Simulation summary

Mg₂Zn₂S₃Se in No. 156, (0001) in-plane biaxial strain of +1.6% by GGA-PBEsol (remark: without LO-TO splitting) → highest-frequency Γ mode without LO–TO splitting 367 cm-1
wurtzite CdS in P63mc by GGA-PBEsol (remark: without LO-TO splitting) → highest-frequency Γ mode without LO–TO splitting 296 cm-1; vs experiment: CdS (F-43m): highest zone-centre phonon 246 cm⁻¹ (film, 4.1 nm, 100 K, in situ resonant Raman)
SnWO₅ in No. 107 by PET-OMat-S+D3(BJ) (machine-learned potential) (remark: without LO-TO splitting) → highest-frequency Γ mode without LO–TO splitting 997 cm-1
ZrO2 in P42/nmc by DFT-LDA (remark: without LO-TO splitting) → highest-frequency Γ mode without LO–TO splitting 661 cm-1; vs experiment: highest zone-centre phonon 648 cm⁻¹ (tetragonal, powder, Raman spectroscopy)
MgZnO₂ in No. 26, +1% strain applied along the [100] axis by PET-MAD-S 1.6 (machine-learned potential) (remark: without LO-TO splitting) → highest-frequency Γ mode without LO–TO splitting 559 cm-1
SrGa₂P₂ in No. 194 by GGA-PBE (remark: without LO-TO splitting) → highest-frequency Γ mode without LO–TO splitting 303 cm-1
hexagonal diamond (C) by DFT-LDA (remark: without LO-TO splitting) → highest-frequency Γ mode without LO–TO splitting 1324 cm-1; vs experiment: C (diamond, Fd-3m): highest zone-centre phonon 1332 cm⁻¹ (single crystal, T2g, Raman)
cubic perovskite CsCaF3 in Pm-3m, +2.25% shear strain between [110] and [001] by GGA-PBEsol (remark: without LO-TO splitting) → highest-frequency Γ mode without LO–TO splitting 369 cm-1